DFT results

PBE run on HfIr₃Rh₃As₄ (#38), (100)-plane biaxial strain: +1% finished: a = 3.689 Å, cell parameter along the b axis = 7.387 Å, cell length c = 12.94 Å, crystal density = 12.84 g/cm³, average nearest-neighbor distance = 2.490 Å, smallest first-neighbour distance of iridium = 2.396 Å
WC run on Pb₃HfNb₂O₉ (#65), (100)-plane biaxial strain: +1% finished: V/N = 14 Å³/atom
PBE run on MoReSe₄, sheet finished: a = 3.242 Å, cell parameter along the b axis = 5.789 Å, average nearest-neighbor distance = 2.524 Å, out-of-plane distance between the outermost atoms = 3.579 Å
PBE+D3(BJ) run on NbMoS₄ (#187), (0001)-plane biaxial strain: +3%, cell clamped out of plane finished: calculated E_gap = 0.0 eV
PET-OMAD-S (machine-learned potential) run on WRu3O8 (C2/m) finished: incompressibility = 262 GPa
LDA run on Li2TaNbO6 (C2), -1% biaxial strain in the (100) plane finished: conduction-band effective mass = 1.47 m0
PET-OMAD-S+D3(BJ) (machine-learned potential) run on BiSb₇Te₁₂ (#160) finished: V/N = 30 Å³/atom
PBEsol run on α-LiIO₃, uniaxial strain ∥ [0001]: +1% finished: V/N = 13 Å³/atom; vs expt.: unstrained LiIO3 (P63): volume 13.44 Å³/atom (diffraction)
PBEsol run on SrCaSn (Pnma) finished: crystal density = 4.037 g/cm³, average nearest-neighbor distance = 3.254 Å, a = 8.302 Å, cell parameter along the b axis = 5.132 Å, cell length c = 9.516 Å, ⟨dNN⟩ (Sn site, 9-fold coordination) = 3.412 Å; vs expt.: a = 8.421, b = 5.168, c = 9.685 Å (diffraction, on the paper's own axes)
PBE run on CaLaAlO₄ (#107) finished: mh* (harmonic average over directions) = 1.414 m0
LDA run on HgZn4S5 (I-4m2) (remark: without LO-TO splitting) finished: highest-frequency Γ mode without LO–TO splitting = 339 1/cm
MACE-MPA-0 (machine-learned potential) run on MoZrN₂ (#194) finished: incompressibility = 330 GPa